{"compound": "In3Se2", "space_group": "R-3m", "method": "r2SCAN+rVV10, for the best-conducting or the mean polarisation", "remark": "above a zero of ε1 at 1.68 eV that is too damped to count", "ħω_p of the lowest plasmon (most conductive polarisation or polarisation average) [eV]": 13.33}
{"compound": "BaPtGe", "space_group": "P2₁3, cubic", "method": "r²SCAN", "total magnetic moment per atom [μB/atom]": 0.0}
{"compound": "Sr₃Zn₂Bi₄", "space_group": "C2/m, monoclinic", "method": "r²SCAN", "mean interband contribution to Im ε between 800 and 2500 nm": 4.4, "mean absorption cross section per unit volume of a small sphere in water at wavelengths from 700 to 1350 nm [μm² per μm³]": 2.58, "mean absorption cross section per unit volume of a small sphere in water at wavelengths from 400 to 700 nm [μm² per μm³]": 8.7}
{"compound": "gallium phosphate (GaPO₄)", "space_group": "I-4, tetragonal", "measured": "GaPO4 (P3121): volume = 12.74 Å³/atom (293 K, diffraction)", "method": "GGA-PBEsol", "cell volume per atom [Å3/atom]": 15}
{"compound": "indium oxybromide (InOBr)", "space_group": "Pmmn, orthorhombic", "method": "r2SCAN+rVV10", "r2SCAN-BTE phonon thermal conductivity at 300 K, maximised over all directions [W/mK]": 6.94}
{"compound": "Ca₃Pt₄Cd₈", "space_group": "Fm-3m, cubic", "method": "GGA-PBEsol", "compression modulus [GPa]": 91}
{"compound": "hafnium silicon telluride (HfSiTe)", "space_group": "P4/nmm, tetragonal", "method": "Eliashberg theory (on r2SCAN's linear response, with PBEsol's spin-orbit correction)", "Sommerfeld coefficient γ (r2SCAN, SOC-corrected where applicable) [mJ/(mol K²)]": 1.81, "anisotropic Eliashberg T_c (r2SCAN, with any spin-orbit correction) [K]": 0.0, "r2SCAN electron-phonon coupling constant λ including any spin-orbit correction": 0.20, "T_c from the isotropic Eliashberg equations using r2SCAN with any SOC correction applied [K]": 0.0, "twice the first moment of the Eliashberg function α²F(ω) [meV²]": 159, "r2SCAN logarithmically averaged phonon energy ħω_log, with the spin-orbit coupling correction if any [meV]": 22.0}
{"compound": "Zn₃In₂Te₆", "space_group": "C2, monoclinic", "method": "r2SCAN+rVV10", "cell volume per atom [Å3/atom]": 32}
{"compound": "Heusler Co₂HfSn", "measured": "saturation moment per atom = 0.5025 μB (polycrystal, SQUID magnetometry)", "method": "r²SCAN", "max. atomic moment [Bohr magnetons]": 1.23, "μ_0M_s [T]": 0.39, "spin polarization ratio at the Fermi energy (absolute value) [%]": 100, "energy advantage of parallel spin alignment over the best alternative arrangement [meV per magnetic atom]": 126}
{"compound": "(210)-oriented AgCd₂BS₄ surface", "space_group": "Pmn2₁, orthorhombic", "method": "r²SCAN", "γ_surf [J/m2]": 0.3}
{"compound": "OsGa", "space_group": "Pm-3m, cubic", "method": "r²SCAN", "compression modulus [GPa]": 259}
{"compound": "ordered Mg₀.₅Cd₀.₅SiP₂", "space_group": "I-4, tetragonal", "system": "temperature: 300", "method": "HSE06", "lattice thermal cond. κ_latt ∥ c (T = 300 K, HSE06, Boltzmann eq.) [W/mK]": 13.07}